Computed values

CuSbS2 (space group Pnma), at 3 GPa; M08-HX; calculated smallest direct gap: 4.454 eV; median energy of the optical transitions: 7.187 eV [experimental value: CuSbS2 (orthorhombic chalcostibite, Pnma) at ambient pressure: smallest direct gap = 1.41 eV (powder, UV-VIS-NIR diffuse reflectance)]
Ge6Se5Te (space group C2/m); DFT (r2SCAN); calculated smallest direct gap: 0.181 eV
Sr3MoO6 (space group C2/m); hybrid DFT (HSE06); calculated smallest direct gap: 3.855 eV
Bi2O3 (space group P-421c); HSEsol; calculated smallest direct gap: 2.551 eV [experimental value: band gap = 2.58 eV (β, tetragonal)]